| compound | symmetry | system | lab value | method | remark | result |
|---|---|---|---|---|---|---|
| BiSb5SeTe8 | Cm | sheet, 2 layers | - | r²SCAN+rVV10 | doubtful | EA 4.3 eV |
| clinopyroxene FeGe2NaO6 | - | - | ordered moment 3.857 μB (for Fe, 1.5 K, neutron powder diffraction) | r2SCAN | not the ground state | maximum local spin moment 4.047 Bohr magnetons |
| Ca2CuN2 | I4/mmm, No. 139 | neutral Cu self-interstitial (Cu_i), 25-atom simulation cell | - | r2SCAN | - | maximum host-atom displacement 0.448 Å |
| La6RuTe5 | C2/m, No. 12 | - | - | r2SCAN | - | lattice constant a 7.986 Å; b 13.60 Å; c lattice constant 7.938 Å; ρ_calc 6.454 g/cm3; mean nearest-neighbor separation 3.047 Å; ∠(a, c) of the conventional cell 110.2 deg |
| Co3Fe3Ni2Pt2 | P4mm, No. 99 | - | - | HSE06 | - | N(E) within ~0.2 eV of EF 0.258 states/eV per atom; spin polarisation near the Fermi level -24.48 %; maximum local spin moment 3.343 Bohr magnetons |
| Cu4Pd5W | P4/mmm, No. 123 | - | - | PET-MAD-S 1.6 (machine-learned potential) | - | lowest zone-center optical phonon frequency (negative if imaginary) 50.33 cm-1 |
| CoPRh | P4/nmm, No. 129 | (100) surface plane, slab thickness = 3.5 Å | - | r2SCAN | - | WF 4.8 eV |
| ordered AlAs0.4Sb0.6 | Cm, No. 8 | (010) surface plane, slab thickness = 6.3 Å | - | HSE06 | - | calculated band gap 0.7 eV |